DFT results

Task: estimate the DFT (PBE) result for the (100) face of LiBaCuGe (lithium barium copper germanide) [P21/m].
Answer: work function Φ 2.40 eV

Task: estimate the DFT (r2SCAN) result for CoAlO3 (cobalt aluminum oxide) [R-3].
Answer: net spin moment 0.00 μB per atom

Task: estimate the DFT (r2SCAN) result for Na2ZnO2 (sodium zinc oxide) [Ibam].
Answer: calculated direct gap E_g^dir 2.01 eV

Task: estimate the r2SCAN+rVV10 result for Tl2MgO2Cl4 [C2/m].
Answer: net spin moment 0.00 μB per atom

Q: What does DFT (r2SCAN) give for V3GaN (vanadium gallium nitride) [Cmcm]?
A: The ρ_calc is 6.64 g/cm3, the energy above the lowest-energy combination of other phases is 4 meV per atom, the E_coh per atom is 5.10 eV atom⁻¹ and the N(E_F) is 0.49 per eV per atom.

Q: What does DFT (r2SCAN) give for Ba4Pd11Cd2H2 (barium palladium cadmium hydride) [C2/m]?
A: The formation enthalpy is -0.51 eV atom⁻¹.

Q: What does DFT (r2SCAN) give for BaRh2Si2 (barium rhodium silicide) [I4/mmm]?
A: The formation enthalpy is -0.94 eV atom⁻¹.

Q: What does r2SCAN (on a learned potential's structures, which DFT didn't relax again where its forces were small, with any size correction from that potential's own relaxations) give for pyrochlore lutetium digermanate [Fd-3m] (ion: Cu, by: interstitial, directions: 1)?
A: The Cu interstitial migration barrier is 1.90 eV.

Q: What does the study of a defect (r2SCAN+rVV10, against HSE06's band edges, with one trapped carrier's self-interaction removed) give for Te on I's site in YMgI5 [P2/m]?
A: The mid-gap defect formation energy in the most favourable chemical-potential limit is -0.27 eV.

Q: What does vdW-DF-cx give for K2CdI2F2 [I4/mmm]?
A: The calculated direct gap E_g^dir is 2.59 eV.

Task: estimate the DFT (r2SCAN) result for Ba3Pd2Ag2 intermetallic [Immm].
Answer: atomic volume 30.4 Å³ per atom

Q: What does DFT (r2SCAN) give for LaPtGe [I41md]?
A: The atomic volume is 23.1 Å³ per atom.

Q: What does Quantum ESPRESSO (PBE) give for wz-AlGaN2 (thickness t = 5 µm, doping N = 1.8 × 10¹⁶ cm⁻³)?
A: The reverse breakdown voltage is 1160 V, the peak electric field at breakdown is 3.25 MV/cm, the log10 of the tunneling current at the breakdown voltage is -4.13 A/cm² and the hole impact ionization threshold energy is 3.90 eV.

Q: What does DFT (r2SCAN) give for NaSrSb (sodium strontium antimonide) [P4/nmm]?
A: The atomic volume is 32.3 Å³ per atom.

Q: What does DFT (r2SCAN) give for the H_i defect in LaTbAl4 intermetallic [F-43m] (remark: 4f moments left out)?
A: The E_bind (single H interstitial) is -0.12 eV, the relaxation volume of one H interstitial is 3.2 Å3 and the net cell magnetic moment change ΔM for one added H atom is 0.00 μB.

Task: estimate the r2SCAN+rVV10 result for RhAsO4 (100) [I41md].
Answer: surface energy γ 1.20 J/m2

Task: estimate the DFT (r2SCAN) result for Sr2SiS4 [P21/m].
Answer: calculated bandgap energy 3.40 eV
When it is measured, the band gap is 4.35 eV (monoclinic P21/m, powder, diffuse reflectance).

Q: What does VASP (PBE) give for 10 µm of 3C-C, doped to 5e16 cm⁻³?
A: The reverse breakdown voltage is 425 V, the peak electric field at breakdown is 3.65 MV/cm and the hole impact ionization threshold energy is 6.28 eV.

Q: What does r2SCAN+rVV10 give for RbCaAs (rubidium calcium arsenide) [P4/nmm]?
A: The formation enthalpy is -1.04 eV atom⁻¹.

Task: estimate the vdW-DF-cx result for La2GeI2 [P-3m1].
Answer: net spin moment 0.00 μB per atom

Q: What does VASP (PBEsol, Makov-Payne) give for three-coordinate F in the HfO2 layer of a HfO2 (3 nm)/SiO2 (1.6 nm) gate stack with an interface dipole of +0.2 V?
A: The binding energy E_bind is 0.000 eV, the log₁₀ ΔV_GS(th) (mV) is -0.388, the decimal logarithm of the gate current per unit area in amperes per square centimetre is -5.00 and the log₁₀ of the random telegraph noise (RTN) in µV is 2.23.

Q: What does DFT (PBE) give for the (111) face of MgCuGe (magnesium copper germanide) [P4/nmm]?
A: The work function Φ is 4.30 eV.

Q: What does DFT (r2SCAN) give for HeZr8C4 [R-3m]?
A: The atomic volume is 16.4 Å³ per atom.

Task: estimate the DFT (r2SCAN) result for ScOsGe [P-62m].
Answer: atomic volume 16.1 Å³ per atom